* cubic Li₃Sb (Fm3̄m), uniaxially strained by +0.8% along [110]: DFT-PBE theoretical smallest direct gap 2.212 eV [observed: Li3Sb (Fm-3m): smallest direct gap 3.1 eV (film, optical)]
* trigonal CaMg₂Sb₂ (P3̄m1), -0.5% equibiaxial strain in (0001): PBE0@PBE theoretical smallest direct gap 2.742 eV
* zinc-blende AlP (F-43m), +2% biaxial strain in the (001) plane, other dimensions held: GW (G0W0@PBE) theoretical smallest direct gap 3.720 eV [observed: unstrained AlP (zincblende, F-43m): smallest direct gap 3.62 eV (300 K, excitonic gap, photoluminescence)]
* galena (PbS), at p = 1 GPa: GW (G0W0@PBEsol) theoretical smallest direct gap 0.537 eV [observed: PbS (rocksalt, Fm-3m) at ambient pressure: smallest direct gap 0.41 eV (300 K)]
* B4 MgO, constrained to the ZnO lattice: rSCAN theoretical smallest direct gap 4.337 eV [observed: unstrained MgO (Fm-3m): band gap 7.83 eV]
* tetragonal PtS, at p = 2.5 GPa: GW (G0W0@PBE) theoretical smallest direct gap 1.011 eV [observed: PtS (P42/mmc) at ambient pressure: band gap 0.64 eV (thermal gap)]
* hexagonal diamond Si (P6₃/mmc): GW (G0W0@PBE) theoretical smallest direct gap 1.645 eV [observed: Si (diamond structure, Fd-3m): smallest direct gap 3.35 eV (at Gamma point)]
* cubic BN, +2.4% [110] uniaxial strain, lateral dimensions fixed: TPSS theoretical smallest direct gap 8.755 eV [observed: BN (hexagonal layered, P63/mmc): smallest direct gap 6.36 eV (film, 300 K, photocurrent excitation spectroscopy)]
* zinc-blende ZnS (F-43m), at 6 GPa: PBE0@PBE theoretical smallest direct gap 4.492 eV [observed: ZnS (β, F-43m) at ambient pressure: band gap 3.6 eV (0 K)]
* rhombohedral KSbO₃ (R3̄): DFT (LDA) theoretical smallest direct gap 2.932 eV
* rhombohedral ordered In₀.₅Al₀.₅N (R3m): vdW-DF-cx theoretical smallest direct gap 0.701 eV [observed: In0.5Al0.5N (alloy, wurtzite, P63mc): optical gap 2.56 eV (film, sputtered on sapphire, degenerate n-type 10^20-10^21 cm-3, Burstein-Moss shifted)]
* rhombohedral CdGeN₂ (R3̄m): PBE0@PBE theoretical smallest direct gap 2.566 eV